First-principles data

Compound; Symmetry; Method; Bulk modulus K [GPa]; expt.
CuGaPt2; Pmmm, no. 47; PBEsol; 220; -
NaCl-type SeSn; -; r2SCAN; 53; SeSn (GeS-type orthorhombic (Phase I), Pnma): bulk modulus = 39.8 GPa (powder, 300 K, EOS fit to synchrotron XRD P-V data)